Computed values

According to PBEsol, PtCo3Fe2 [P-3m1] (under uniaxial strain of -1.2% in the [0001] direction) has a lattice constant a of 4.016 Å, a lattice constant c of 4.951 Å, a density of 11.61 g/cm³, a mean distance to the nearest neighbour of 2.394 Å, a shortest distance from Co to its first shell of neighbours of 2.353 Å and a longest distance from Co to its first shell of neighbours of 2.709 Å.
At the r²SCAN level, Pb4AsSbBr2 [P2/m] shows a lattice constant a of 7.748 Å, a lattice constant b of 4.484 Å, a lattice constant c of 7.918 Å, a density of 7.574 g/cm³, a mean distance to the nearest neighbour of 3.095 Å and a β of the conventional cell of 109.2 °.
At the HSE06+D3 level, N3Cl [Cmc21] (at 2 GPa) shows a lattice constant a of 5.484 Å, a lattice constant b of 11.38 Å, a lattice constant c of 4.016 Å, a density of 2.053 g/cm³, a mean distance to the nearest neighbour of 1.303 Å and a shortest distance from Cl to its first shell of neighbours of 1.716 Å.
According to r²SCAN, Ga2InZnBa [Imm2] has a lattice constant a of 4.569 Å, a lattice constant b of 4.589 Å, a lattice constant c of 11.35 Å, a density of 6.377 g/cm³ and a mean distance to the nearest neighbour of 2.824 Å.
According to r²SCAN, Pd4RuFe3Sc8 [I4/mmm] (at a pressure of 6 GPa) has a lattice constant a of 6.339 Å, a lattice constant c of 12.61 Å, a density of 6.907 g/cm³, a mean distance to the nearest neighbour of 2.701 Å, a shortest distance from Sc to its first shell of neighbours of 2.665 Å and a longest distance from Sc to its first shell of neighbours of 3.357 Å.
According to r2SCAN+D3(BJ), CuS2C2O6F6 [P-1] (-1.5% uniaxial strain along [010]) has a lattice constant a of 4.725 Å, a lattice constant b of 4.798 Å, a lattice constant c of 10.55 Å, a density of 2.913 g/cm³, a mean distance to the nearest neighbour of 1.426 Å and a shortest distance from S to its first shell of neighbours of 1.433 Å. Experimentally, CuS2C2O6F6 (P-1) has a = 4.99 Å (synchrotron X-ray powder diffraction, on the paper's own axes).
At the PBEsol level, AgCu [P4/mmm] shows a lattice constant a of 2.782 Å, a lattice constant c of 3.631 Å, a density of 10.13 g/cm³ and a mean distance to the nearest neighbour of 2.677 Å. In the lab, AgCu (amorphous) shows a density of 9.75 g/cm³ (metallic glass).
At the r2SCAN+D3(BJ) level, C6H2F2N2O [P2_12_12_1] (remark: doubtful) shows a lattice constant a of 3.659 Å, a lattice constant c of 23.31 Å and a mean distance from the F site to its first shell of neighbours of 1.334 Å.
According to r²SCAN, Na6AsPS8 [Pm] (under uniaxial strain of -1% in the [001] direction) has a lattice constant a of 6.768 Å, a lattice constant b of 8.545 Å, a lattice constant c of 7.249 Å, a density of 1.982 g/cm³, a mean distance to the nearest neighbour of 2.330 Å and a shortest distance from P to its first shell of neighbours of 2.039 Å.
At the r2SCAN+D3(BJ) level, 3R-NbS2 (under uniaxial strain of +1% in the [11-20] direction) shows a lattice constant a of 3.328 Å, a lattice constant c of 18.13 Å, a density of 4.468 g/cm³, a mean distance to the nearest neighbour of 2.468 Å, a shortest distance from S to its first shell of neighbours of 2.467 Å and a longest distance from S to its first shell of neighbours of 2.478 Å. In experiments on unstrained NbS2 (rhombohedral, R3m), a = 3.33, c = 17.81 Å and the density is 4.4 g/cm³ (298 K).
At the HSE06 level, ordered IrSbSe0.25S0.75 [R3] shows a lattice constant a of 8.620 Å, a lattice constant c of 10.45 Å, a density of 10.60 g/cm³ and a mean distance to the nearest neighbour of 2.484 Å.
According to r²SCAN, HfCuZn [P-62m] has a lattice constant a of 6.809 Å, a lattice constant c of 3.489 Å, a density of 10.93 g/cm³ and a mean distance to the nearest neighbour of 2.571 Å.
At the r²SCAN level, ordered Ba0.5Ca0.5ZnSn [Imm2] (at a pressure of 2 GPa) shows a lattice constant a of 4.589 Å, a lattice constant b of 18.09 Å, a lattice constant c of 7.925 Å, a density of 5.507 g/cm³, a mean distance to the nearest neighbour of 2.893 Å and a shortest distance from Ba to its first shell of neighbours of 3.467 Å.
According to PBEsol, IrCoF6 [R-3] has a lattice constant a of 4.991 Å, a lattice constant c of 13.59 Å, a density of 6.206 g/cm³ and a mean distance to the nearest neighbour of 1.957 Å.
According to HSE06, GaCuBr4 [I-4] has a lattice constant a of 6.131 Å, a lattice constant c of 10.55 Å, a density of 3.793 g/cm³ and a mean distance to the nearest neighbour of 2.375 Å.
At the r²SCAN level, WV3Ta2 [R-3m] (+2% isotropic strain within the (11-20) plane) shows a lattice constant a of 5.125 Å, a lattice constant c of 12.76 Å, a density of 12.24 g/cm³, a mean distance to the nearest neighbour of 2.669 Å, a shortest distance from Ta to its first shell of neighbours of 2.951 Å and a longest distance from Ta to its first shell of neighbours of 3.179 Å.
According to HSE06+D3, n-butane (C4H10) (-2.4% isotropic strain within the (001) plane) (remark: doubtful: two programs disagree under rVV10) has a lattice constant a of 5.494 Å, a lattice constant b of 4.994 Å and a lattice constant c of 7.858 Å. As measured, C4H10 (P21/c) has a = 5.708, b = 5.174, c = 7.87 Å (65 K, neutron powder diffraction, on the paper's own axes).
At the r²SCAN level, Cd2Hg3S2Te3 [Imm2] shows a lattice constant a of 4.154 Å, a lattice constant b of 5.823 Å, a lattice constant c of 21.15 Å, a density of 8.269 g/cm³, a mean distance to the nearest neighbour of 2.825 Å and a shortest distance from Hg to its first shell of neighbours of 2.790 Å.
According to HSE06, Zn5S4Te [I-4] has a lattice constant a of 8.796 Å, a lattice constant c of 5.569 Å, a density of 4.491 g/cm³ and a mean distance to the nearest neighbour of 2.381 Å.
According to r²SCAN, TiW2SiC4 [P3m1] has a lattice constant a of 3.203 Å, a lattice constant c of 11.01 Å, a density of 8.346 g/cm³ and a mean distance to the nearest neighbour of 1.957 Å.
According to r²SCAN, Sr2NiTaO6 [Fm-3m] (spins ferromagnetic) has a lattice constant a of 7.842 Å, a density of 7.037 g/cm³ and a mean distance to the nearest neighbour of 2.116 Å.
At the r²SCAN level, AlGa2As3 [I-4m2] (-1.2% isotropic strain within the (001) plane) shows a lattice constant a of 3.964 Å, a lattice constant c of 17.17 Å, a density of 4.814 g/cm³, a mean distance to the nearest neighbour of 2.443 Å, a shortest distance from Al to its first shell of neighbours of 2.444 Å and a longest distance from Al to its first shell of neighbours of 2.444 Å.
At the r²SCAN level, V3NbO10 [P1] (at a pressure of 1.5 GPa) shows a lattice constant a of 5.403 Å, a lattice constant b of 5.402 Å, a lattice constant c of 6.247 Å, a density of 3.879 g/cm³, a mean distance to the nearest neighbour of 1.723 Å and a shortest distance from V to its first shell of neighbours of 1.598 Å.
At the r²SCAN level, NbZr4CN4 [R3m] (+1.2% isotropic strain within the (0001) plane) shows a lattice constant a of 3.282 Å, a lattice constant c of 39.14 Å, a density of 7.177 g/cm³, a mean distance to the nearest neighbour of 2.287 Å, a shortest distance from Zr to its first shell of neighbours of 2.276 Å and a longest distance from Zr to its first shell of neighbours of 2.343 Å.